[DFT (PBEsol)] cubic YNi₃ (Pm3̄m, #221): D_calc = 8.059 g/cm³, average nearest-neighbor distance = 2.683 angstrom, cell length a = 3.794 angstrom, ⟨dNN⟩ (Ni site, 12-fold coordination) = 2.683 angstrom
[DFT (PBEsol)] triclinic Ge₅CSi₁₀ (P1, #1): D_calc = 3.525 g/cm³, average nearest-neighbor distance = 2.228 angstrom, cell length a = 6.563 angstrom, lattice constant b = 7.591 angstrom, lattice parameter c = 7.596 angstrom, ⟨dNN⟩ (C site, 4-fold coordination) = 2.030 angstrom
[rev-vdW-DF2] hexagonal ScBN₂ (P6̄m2, #187): D_calc = 2.459 g/cm³, average nearest-neighbor distance = 1.831 angstrom, cell length a = 3.171 angstrom, lattice parameter c = 6.497 angstrom, ⟨dNN⟩ (Sc site, 3-fold coordination) = 1.831 angstrom
[DFT (PBE)] cubic TaGe (F4̄3m, #216): D_calc = 8.402 g/cm³, average nearest-neighbor distance = 2.534 angstrom, cell length a = 5.853 angstrom, ⟨dNN⟩ (Ta site, 4-fold coordination) = 2.534 angstrom
[DFT (PBE)] InGaAs2 (R-3m): D_calc = 6.409 g/cm³, average nearest-neighbor distance = 2.748 angstrom, cell length a = 3.945 angstrom, lattice parameter c = 19.29 angstrom, ⟨dNN⟩ (As site, 6-fold coordination) = 2.790 angstrom
[DFT (PBE)] Ta2W2C3N (Fmm2): D_calc = 14.81 g/cm³, average nearest-neighbor distance = 2.208 angstrom, cell length a = 5.733 angstrom, lattice constant b = 5.932 angstrom, lattice parameter c = 10.28 angstrom, ⟨dNN⟩ (Ta site, 6-fold coordination) = 2.254 angstrom
[DFT (PBEsol)] orthorhombic PdCoSi₂ (Pmn2₁, #31): D_calc = 7.098 g/cm³, average nearest-neighbor distance = 2.307 angstrom, cell length a = 3.235 angstrom, lattice constant b = 5.369 angstrom, lattice parameter c = 5.967 angstrom, ⟨dNN⟩ (Co site, 10-fold coordination) = 2.551 angstrom
[DFT (PBEsol)] trigonal Cd₅MgSe₆ (P3̄m1, #164): D_calc = 6.699 g/cm³, average nearest-neighbor distance = 2.792 angstrom, cell length a = 3.954 angstrom, lattice parameter c = 19.41 angstrom, ⟨dNN⟩ (Mg site, 6-fold coordination) = 2.752 angstrom
[PBE+D3(BJ)] 1T-NbTe2 (P-3m1): D_calc = 7.693 g/cm³, average nearest-neighbor distance = 2.788 angstrom, cell length a = 3.632 angstrom, lattice parameter c = 6.577 angstrom, ⟨dNN⟩ (Nb site, 6-fold coordination) = 2.788 angstrom; vs experiment: NbTe2 (P-3m1): a = 3.66 Å (nanostructure); NbTe2 (hexagonal): density = 7.6 g/cm³ (298 K)
[DFT (PBE)] trigonal TaC (P3m1, #156): D_calc = 11.38 g/cm³, average nearest-neighbor distance = 2.086 angstrom, cell length a = 3.469 angstrom, lattice parameter c = 13.51 angstrom, ⟨dNN⟩ (Ta site, 4-fold coordination) = 2.093 angstrom; vs experiment: TaC (NaCl type, Fm-3m): density = 14.5 g/cm³ (X-ray density)
[DFT (PBEsol)] rhombohedral CoFe (R3̄m, #166): D_calc = 8.811 g/cm³, average nearest-neighbor distance = 2.475 angstrom, cell length a = 2.490 angstrom, lattice parameter c = 12.09 angstrom, ⟨dNN⟩ (Fe site, 12-fold coordination) = 2.482 angstrom; vs experiment: CoFe (phase not stated): density = 8031 kg/m³, or 8.031 g/cm³
[DFT (PBE)] Ta2MoSi6 (C222): D_calc = 8.077 g/cm³, average nearest-neighbor distance = 2.564 angstrom, cell length a = 4.731 angstrom, lattice constant b = 8.292 angstrom, lattice parameter c = 6.565 angstrom, ⟨dNN⟩ (Mo site, 10-fold coordination) = 2.678 angstrom
[DFT (PBEsol)] monoclinic Sn₂Pb₃SeTe₄ (Cm, #8): D_calc = 7.628 g/cm³, average nearest-neighbor distance = 3.078 angstrom, cell length a = 23.17 angstrom, lattice constant b = 4.458 angstrom, lattice parameter c = 6.340 angstrom, conventional unit cell angle β = 105.6 °
[DFT (PBE)] Pb3C2Ge (P3m1): D_calc = 8.409 g/cm³, average nearest-neighbor distance = 2.400 angstrom, cell length a = 3.986 angstrom, lattice parameter c = 10.31 angstrom, Pb-site bond distance averaged over the first neighbor shell = 2.385 angstrom
[r2SCAN meta-GGA] Co6AgNi (P-6m2): D_calc = 9.363 g/cm³, average nearest-neighbor distance = 2.467 angstrom, cell length a = 5.092 angstrom, lattice parameter c = 4.109 angstrom, ⟨dNN⟩ (Ag site, 12-fold coordination) = 2.563 angstrom
[PBE+D3(BJ)] monoclinic HfPt₃Te₈ (C2/m, #12): D_calc = 9.541 g/cm³, average nearest-neighbor distance = 2.727 angstrom, cell length a = 11.08 angstrom, lattice constant b = 8.069 angstrom, lattice parameter c = 6.947 angstrom, conventional unit cell angle β = 90.14 °
[r2SCAN+D3(BJ)] trigonal SnZrS₄ (P3̄m1, #164): D_calc = 4.105 g/cm³, average nearest-neighbor distance = 2.566 angstrom, cell length a = 3.664 angstrom, ⟨dNN⟩ (Sn site, 6-fold coordination) = 2.570 angstrom
[DFT (PBEsol)] rhombohedral MgCuO₂ (R3̄m, #166): D_calc = 5.328 g/cm³, average nearest-neighbor distance = 2.097 angstrom, cell length a = 2.998 angstrom, lattice parameter c = 14.40 angstrom, ⟨dNN⟩ (Cu site, 6-fold coordination) = 2.124 angstrom
[DFT (PBE)] Hg6S3Se2Te (P3m1): D_calc = 7.365 g/cm³, average nearest-neighbor distance = 2.643 angstrom, cell length a = 4.377 angstrom, lattice parameter c = 21.54 angstrom, ⟨dNN⟩ (Hg site, 4-fold coordination) = 2.688 angstrom
[DFT (PBE)] hcp Al: D_calc = 2.694 g/cm³, average nearest-neighbor distance = 2.857 angstrom, cell length a = 2.857 angstrom, lattice parameter c = 4.707 angstrom, ⟨dNN⟩ (Al site, 12-fold coordination) = 2.865 angstrom; vs experiment: Al (Fm-3m): density = 2.6989 g/cm³ (293 K, 99.996% purity)
[DFT (PBEsol)] tetragonal Fe₆CoPd₅ (P4/mmm, #123): D_calc = 9.987 g/cm³, average nearest-neighbor distance = 2.599 angstrom, cell length a = 3.753 angstrom, lattice parameter c = 10.93 angstrom, ⟨dNN⟩ (Pd site, 12-fold coordination) = 2.636 angstrom
[DFT (PBE)] orthorhombic Al₂InN₃ (Immm, #71): D_calc = 5.786 g/cm³, average nearest-neighbor distance = 2.059 angstrom, cell length a = 3.018 angstrom, lattice constant b = 4.371 angstrom, lattice parameter c = 9.174 angstrom, ⟨dNN⟩ (Al site, 6-fold coordination) = 2.121 angstrom
[r2SCAN meta-GGA] hexagonal Cu₄As₂Se (P6̄m2, #187): D_calc = 6.242 g/cm³, average nearest-neighbor distance = 2.328 angstrom, cell length a = 3.941 angstrom, lattice parameter c = 9.553 angstrom, Cu-site bond distance averaged over the first neighbor shell = 2.418 angstrom
[DFT (PBEsol)] Co2NI (P3m1) (remark: doubtful): D_calc = 7.325 g/cm³, average nearest-neighbor distance = 2.004 angstrom, lattice parameter c = 6.287 angstrom, ⟨dNN⟩ (I site, 4-fold coordination) = 2.649 angstrom
[DFT (PBE)] orthorhombic Ag₅PdSn₂ (Pmm2, #25): D_calc = 9.752 g/cm³, average nearest-neighbor distance = 2.904 angstrom, cell length a = 4.783 angstrom, lattice constant b = 5.969 angstrom, lattice parameter c = 5.268 angstrom, ⟨dNN⟩ (Pd site, 12-fold coordination) = 2.974 angstrom
[DFT (PBEsol)] KTaO3 (Cmcm): D_calc = 4.511 g/cm³, average nearest-neighbor distance = 2.022 angstrom, cell length a = 7.690 angstrom, lattice constant b = 8.930 angstrom, lattice parameter c = 5.748 angstrom, ⟨dNN⟩ (K site, 4-fold coordination) = 2.575 angstrom; vs experiment: KTaO3 (cubic perovskite, Pm-3m): density = 7.012 g/cm³
[DFT (PBEsol)] Ca2SbBr (P-6m2): D_calc = 3.216 g/cm³, average nearest-neighbor distance = 3.016 angstrom, cell length a = 5.278 angstrom, lattice parameter c = 6.032 angstrom, Ca-site bond distance averaged over the first neighbor shell = 3.030 angstrom
[DFT (PBEsol)] Fe (Fm-3m) (remark: doubtful): D_calc = 9.266 g/cm³, average nearest-neighbor distance = 2.419 angstrom, cell length a = 3.421 angstrom, ⟨dNN⟩ (Fe site, 12-fold coordination) = 2.419 angstrom; vs experiment: a = 3.59 Å (fcc, metastable fcc phase); Fe (α (bcc), Im-3m): density = 7.86 g/cm³
[DFT (PBEsol)] orthorhombic Fe₂CoPt₂Ir₃ (Pmm2, #25): D_calc = 17.77 g/cm³, average nearest-neighbor distance = 2.612 angstrom, cell length a = 3.718 angstrom, lattice constant b = 3.801 angstrom, lattice parameter c = 7.521 angstrom, ⟨dNN⟩ (Ir site, 12-fold coordination) = 2.655 angstrom
[r2SCAN meta-GGA] In2AlGaN3As (Amm2): D_calc = 5.772 g/cm³, average nearest-neighbor distance = 2.068 angstrom, cell length a = 3.580 angstrom, lattice constant b = 6.998 angstrom, lattice parameter c = 10.18 angstrom, ⟨dNN⟩ (N site, 4-fold coordination) = 2.128 angstrom
[DFT (PBE)] Au9Ag2NiIn3 (P3m1): D_calc = 12.90 g/cm³, average nearest-neighbor distance = 2.724 angstrom, cell length a = 4.550 angstrom, lattice parameter c = 17.17 angstrom, ⟨dNN⟩ (Ni site, 11-fold coordination) = 2.820 angstrom
[DFT (PBEsol)] rhombohedral double perovskite Ba₂BiTaO₆: D_calc = 8.134 g/cm³, average nearest-neighbor distance = 2.164 angstrom, cell length a = 6.072 angstrom, lattice parameter c = 14.59 angstrom, ⟨dNN⟩ (Bi site, 6-fold coordination) = 2.337 angstrom